DFT results

crystal; space group; method; volume [Å³ per atom]; experimental value
Cs5GdS4; P-421c; GGA-PBE; 50.8; -
Y₃Pt₂Si; Pnma; r²SCAN; 22.3; -
CoGeAs; P2₁/c; r²SCAN; 15.1; -
LiGaS₂; P3₁21; vdW-DF3-opt2; 19.4; LiGaS2 (Pna21): volume 19.90 Å³/atom (diffraction)
CrV₂O₇; P1̄; r²SCAN; 15.9; -
PbFe₂O₄; Ama2; r2SCAN+U; 15.7; -
RbGdF₄; P4/mmm; r²SCAN; 16.8; -
Mg₃CuAu₂In₃; P6̄2m; r²SCAN; 19.2; -